Calculations on N-diniobium pentoxide with optB88-vdW yield a volume of 14.3 Å³ per atom. When Nb2O5 (C2/c) is measured, the volume is 11.91 Å³/atom (diffraction).
Calculations on Mo4PdPt5 (space group P4/mmm, no. 123) with r2SCAN+SOC yield a theoretical band gap of 0.00 eV.
With r2SCAN+rVV10, we obtain for Fe2Co3PtNi2 (space group Pmm2) a volume of 11.6 Å³ per atom.
With r2SCAN, we obtain for Hg2Ga3AlIn2 (space group Immm) a density of 8.130 g/cm³ and a mean distance from the Hg site to its 12 nearest neighbours of 3.332 Å.
With LDA, we obtain for fcc argon (at 3 GPa) a theoretical band gap of 8.90 eV. When Ar (fcc, Fm-3m) at ambient pressure is measured, the band gap is 14.2 eV.
With PBEsol, we obtain for K2MnF5 (potassium pentafluoromanganate(III)) (space group P4/mmm, no. 123) (remark: not the ground state) a net moment of 0.50 μB per atom.
With LDA, we obtain for RbCaH3 (space group Pm-3m) (+2.4% biaxial strain in the (001) plane) a theoretical smallest direct gap of 2.931 eV.
With HSE06, we obtain for MgCd7S5Se3 (space group P3m1) a theoretical band gap of 1.80 eV.